Computed values

α-FeNaO$_2$ by optPBE-vdW (remark: not the ground state) -> net magnetic moment μ 1.2 μB per atom; vs observed: saturation moment per atom 1.25 μB (in a saturating field, pulsed-field magnetization to 25 T)
NbNi$_2$ in I4/mmm by vdW-DF3-opt1 (remark: without LO-TO splitting) -> highest Γ-point phonon frequency 241 1/cm
Al$_5$Ni$_4$Ru in P4/mmm by optB88-vdW (remark: doubtful: it includes the strain energy of another functional's geometry) -> formation enthalpy -0.7 eV atom⁻¹
Be$_5$CdS$_5$Se in P3m1 by HSEsol -> CBM effective mass 0.63 m0
Cd$_2$MgSeTe$_2$ in Cm by LDA -> theoretical electronic band gap 0.8 eV
PtRuZnZr in Pmmm by HISS -> mean density of states in a window of roughly ±0.2 eV centred on E$_F$ 0.126 states/eV per atom
CdMgSSe in P3m1 by HSE06 -> theoretical electronic band gap 2.2 eV
In$_3$SbSe$_2$ in I4/mmm, +1.6% uniaxial strain along [110] by MACE-MPA-0 (machine-learned potential) -> volume per atom 27 A^3/atom
Zn3Al2S5Se in R3, -1% biaxial strain in the (0001) plane by RS-DDH -> theoretical electronic band gap 3.8 eV
AsAu$_5$Y in P4/mmm by PBEsol -> bulk modulus K 115 GPa
AgCl$_3$Mg in P$\bar{3}$1m by PET-MAD-S 1.6 (machine-learned potential) -> volume per atom 24 A^3/atom
FeNbO$_4$ in F222 by PET-OMat-S (machine-learned potential) -> volume per atom 13 A^3/atom; vs observed: FeNbO4 (P2/c): volume 10.82 Å³/atom (diffraction)